1. CdP2Si [I-42d], Zn incorporated on the Si sublattice, 1-in-8 replacement: r2SCAN+rVV10 computed widest band gap in the vicinity of the Fermi level 1.591 eV, computed occupied-unoccupied gap 0.000 eV; vs experiment: undoped CdP2Si (I-42d): band gap 2.2 eV
2. Al8NbTi3 [Cm]: DFT-PBEsol cell volume per atom 15.6 Å^3/atom
3. Na3BrI2 [I4/mmm]: PET-OMAD-S (machine-learned potential) stiffness matrix element C44 7.63 GPa, ν (Hill average) 0.251, polycrystalline longitudinal sound velocity 2.879 km s⁻¹, S-wave velocity of the polycrystalline material 1.660 km s⁻¹, Θ_D (elastic) 175.2 K
4. Ge3Hf4Ni4Si5 [Cm]: PET-OMat-S (machine-learned potential) S-wave velocity of the polycrystalline material 2.193 km s⁻¹, Θ_D (elastic) 298.0 K
5. V3SnO8 [P1], Cr substituting for V (site 3 of 3), 1 in 9: HISS computed widest band gap in the vicinity of the Fermi level 3.301 eV, computed occupied-unoccupied gap 3.301 eV, cell spin magnetic moment 10 Bohr magnetons, highest spin moment of any atom 2.575 Bohr magnetons
6. Y4C5 [Pbam], Zr substituting for Y (5-fold site), 1 in 16: DFT-r2SCAN (remark: doubtful: the cells may differ in a second way, such as a distortion that only some of them made, so their differences needn't come from the stated change) density of states within about 0.4 eV of the Fermi energy 0.289 states/eV per atom
7. B2BaGeO6 [R-3], Ga incorporated on the Ge sublattice, 1-in-7 replacement: HLE17 cell spin magnetic moment 0.999 Bohr magnetons, highest spin moment of any atom 0.084 Bohr magnetons
8. AgF11FeZr2 [C2/m]: DFT-PBEsol highest spin moment of any atom 3.505 Bohr magnetons
9. AlCoCu3Ta [R3m]: DFT-r2SCAN D_calc 9.951 g/cc, mean NN distance 2.489 Å, lattice parameter along the a axis 4.688 Å, unit-cell parameter c 12.03 Å, mean nearest-neighbour (NN) distance of cobalt for a coordination number of 6 2.420 Å, mean nearest-neighbour (NN) distance of copper for a coordination number of 6 2.369 Å
10. IrSeSn(001) [P21/c], 8.9 Å slab: DFT-PBEsol surface energy per unit area 1.12 J m-2
11. CaMgGe [Pnma], (001) surface, 12.4 Å film: PET-OMat-S+D3(BJ) (machine-learned potential) surface energy per unit area 1.08 J m-2
12. In3Sn [I4/mmm]: optB88-vdW density of states within about 0.2 eV of the Fermi energy 0.465 states/eV per atom, Fermi-surface average of v_F 12.76 10⁵ m/s
13. CaZn5Zr4 [P4/mmm]: r2SCAN+rVV10 density of states within about 0.2 eV of the Fermi energy 0.350 states/eV per atom
14. wurtzite SZn [P63mc], Ta incorporated on the Zn sublattice, 1-in-18 replacement: DFT-r2SCAN (remark: doubtful: the moment doesn't fit the electron count, so bands are partly filled on this k-mesh) cell spin magnetic moment 2.75 Bohr magnetons, highest spin moment of any atom 1.340 Bohr magnetons
15. ordered Ta0.75Nb0.25P [Cm]: PET-OMAD-S (machine-learned potential) K_0 166 GPa
16. In4AlAs3Sb2 [R3m], (11-20) surface, 6.5 Å film: DFT-HSE06 computed VBM–CBM gap 0.86 eV